DFT results

- monoclinic WMo2S6 (space group Cm), under biaxial strain of +1.5% in the (001) plane: PBE+D3(BJ) harmonic mean of the directional hole effective masses 0.742 m_e, total energy per atom referenced to zero strain 6.397 meV/atom, mean biaxial stress (tension positive) 4.085 GPa
- orthorhombic SrHgPBr (space group Pmm2): PET-OMAD-S+D3(BJ) (machine-learned potential) V/N 26.8 Å³/atom
- YSc4N5 (space group I4/mmm): DFT (LDA) electronic density of states near the Fermi level (within about 0.2 eV) 0.028 states/eV per atom
- rhombohedral ordered MnS0.5Se0.5 (space group R-3m), +4.5% (0001) biaxial strain, out-of-plane dimension fixed: DFT-PBEsol magnetic moment per atom 0.00 μB per atom
- rhombohedral ZnRuP2 (space group R3m): DFT-PBEsol formation enthalpy -0.01 eV/atom
- cubic ordered Sc3Mg0.5Cd0.5C (space group Fm-3m), under biaxial strain of +1.5% in the (001) plane: DFT-PBEsol V/N 19.0 Å³/atom
- monoclinic ordered Li2Mg0.5Zn0.5Si0.5Ge0.5O4 (space group Pm), at 1.5 GPa: r2SCAN+D3(BJ) V/N 10.1 Å³/atom
- hexagonal TiSiC2 (space group P63mc), at 12 GPa: HSEsol theoretical direct band gap 1.553 eV
- FeIr (space group R-3m): DFT-PBE magnetic moment per atom 0.00 μB per atom
- LiMnVF6 (space group P321): PBE+U lattice parameter along the a axis 8.861 Å, cell length c 4.727 Å [measured: a = 8.711, c = 4.653 Å (293 K, diffraction)]
- ordered VCl1.5Br1.5, nanosheet, in the unit cell of Ti2Cl3Br3: PBEsol+U magnetic moment per atom 0.50 μB per atom
- MgP2SnS6, nanosheet: HSE06@PBE CBM depth below vacuum 3.50 eV
- rhombohedral ordered In0.75Ga0.25Sb (space group R3m): DFT-PBEsol formation enthalpy -0.07 eV/atom
- Ba2VGe2O8 (space group P4bm): PBE+U formation enthalpy -2.68 eV/atom
- orthorhombic GePbCSn (space group Pmm2): optB86b-vdW electronic density of states near the Fermi level (within about 0.2 eV) 0.351 states/eV per atom, average Fermi velocity 6.256 10⁵ m/s
- triclinic YSc2AlN4 (space group P1), P1 chemical order, 58% hetero-pairs: DFT-PBEsol energy measured from that of the Cm ordering with an unlike-pair fraction of 54% 26.42 meV/atom
- monoclinic GaInO3 (space group C2/m), at 4 GPa: DFT-PBE V/N 11.8 Å³/atom [measured: GaInO3 (P63/mmc) at ambient pressure: volume = 11.42 Å³/atom (diffraction)]
- La3CoBr3 (space group Pm-3m): DFT-PBE V/N 31.5 Å³/atom
- tetragonal VMoC2 (space group P4/mmm), under biaxial strain of +1.5% in the (110) plane: DFT-PBE theoretical energy band gap 0.00 eV
- berlinite aluminium orthophosphate (space group P3121), sheared by +1.2% between the [1-100] and [11-20] axes: optB88-vdW effective mass of electrons 0.54 m_e
- cubic manganese disulphide (space group Fd-3m): DFT (LDA) magnetic moment per atom 0.89 μB per atom
- hexagonal LaCl3 (space group P63/m), +2.4% biaxial strain in the (0001) plane: revPBE+D3(BJ) V/N 26.7 Å³/atom
- tetragonal Zr2N2O (space group I4/mmm), at 4.5 GPa: DFT-PBEsol lowest zone-centre optic mode frequency (negative when imaginary) 136.3 cm⁻¹
- rhombohedral ordered Hg0.5Zn0.5Se0.5Te0.5 (space group R3m): SevenNet-l3i5 (machine-learned potential) bulk elastic modulus 38 GPa
- monoclinic In3AlN3As (space group Pm): PET-OMat-S (machine-learned potential) V/N 18.1 Å³/atom
- ZrTi2MoN4 (space group R3m): DFT-PBE lattice parameter along the a axis 3.081 Å, cell length c 30.23 Å, mass per unit volume 6.795 g/cc, average distance from each atom to its closest neighbor 2.159 Å, shortest bond length from Zr to its first coordination sphere 2.242 Å, largest Zr–ligand distance in the first coordination shell 2.249 Å
- monoclinic tungsten mononitride (space group C2/m): DFT-PBEsol shortest interatomic distance involving W 2.066 Å
- IrPtSi2 (space group P21/m): DFT-PBE lattice parameter along the a axis 5.473 Å, unit-cell edge length b 3.580 Å, cell length c 6.095 Å, mass per unit volume 12.34 g/cc, average distance from each atom to its closest neighbor 2.423 Å, β (conventional cell) 90.65 deg
- orthorhombic LiAlNb2O6 (space group Pmm2): DFT-r2SCAN V/N 11.5 Å³/atom
- orthorhombic ZrSi2O6 (space group C222), at 1.5 GPa: DFT-PBEsol V/N 17.0 Å³/atom
- ScOH (space group Fddd): MACE-MPA-0 (machine-learned potential) arithmetic mean of the Voigt and Reuss shear moduli 64.06 GPa, polycrystalline Young's modulus (Hill) 163.2 GPa
- triclinic Rb2NiZn3F10 (space group P-1): PBE+U largest atomic spin magnetic moment 1.840 Bohr magnetons